As3In5P2 (#44) was studied in GFN1-xTB (tight binding), where its volume equals 27.4 Å³/atom. MoSi4W (#2) was studied in PET-OMAD-S (machine-learned potential), where its volume equals 13.3 Å³/atom. CNV2 (#123) was studied in PBE, where its volume equals 8.9 Å³/atom. When CuZn (Pm-3m) is measured, the volume is 12.77 Å³/atom (diffraction). Within PBEsol, CuZn (R-3m) is found to have a volume of 12.4 Å³/atom. SnGe4Si4C3 (Cm) was studied in PBE, where its volume equals 17.0 Å³/atom. In the lab, Au2Ca2Pb (P4/mbm) shows a volume of 24.72 Å³/atom (293 K, diffraction). Within PET-MAD-S 1.6 (machine-learned potential), Au2Ca2Pb (#127) is found to have a volume of 25.4 Å³/atom. Experiment gives O3Rb2Sn2 (R-3m) a volume of 23.07 Å³/atom (diffraction). O3Rb2Sn2 (#166) was studied in PBE, where its volume equals 24.6 Å³/atom. In experiments on CoNbO4 (C2/m), the volume is 11.76 Å³/atom (diffraction). Within PBEsol, CoNbO4 (#12) is found to have a volume of 11.6 Å³/atom. Cd2HgS2Se (#156) was studied in Stillinger-Weber (force field), where its volume equals 25.8 Å³/atom. When ZrSiO4 (I41/a) is measured, the volume is 9.81 Å³/atom (diffraction). reidite (zirconium silicate) (#88) was studied in MACE-MPA-0+D3(BJ) (machine-learned potential), where its volume equals 10.1 Å³/atom. Within PBEsol, GeLaO8SiTa (#119) is found to have a volume of 12.1 Å³/atom. Within MACE-MPA-0 (machine-learned potential), Co2HfSi2 (#139) is found to have a volume of 13.5 Å³/atom. As2NbSb2Ta (#8) was studied in PBEsol, where its volume equals 19.9 Å³/atom. Within r²SCAN, Cd3S2Se2Zn (#25) is found to have a volume of 25.5 Å³/atom. GaInSb2 (#156) was studied in PBEsol, where its volume equals 31.6 Å³/atom. Within PBE+D3(BJ), GaInSe2 (#6) is found to have a volume of 26.7 Å³/atom.